Computed values

Calculations on trigonal Na2PdC2 (space group P-3m1, #164) with HSE06 yield a computed minimum direct energy gap of 1.73 eV and a computed band-gap energy (incl. SOC) of 1.41 eV. When Na2PdC2 (P-3m1) is measured, the smallest direct gap is 2.09 eV (powder, diffuse reflectance). With HSE06, we obtain for triclinic Gd2Zn(SO4)2(TeO3)2 (space group P-1, #2) a computed minimum direct energy gap of 5.93 eV and a computed band-gap energy (incl. SOC) of 5.64 eV. With r²SCAN+U, we obtain for Pb2MnV2O8(OH) (space group P21/m) a computed minimum direct energy gap of 1.20 eV and a computed band-gap energy (incl. SOC) of 1.16 eV. With r²SCAN+rVV10, we obtain for C8H14F2O5 (space group P-1) a computed minimum direct energy gap of 6.36 eV.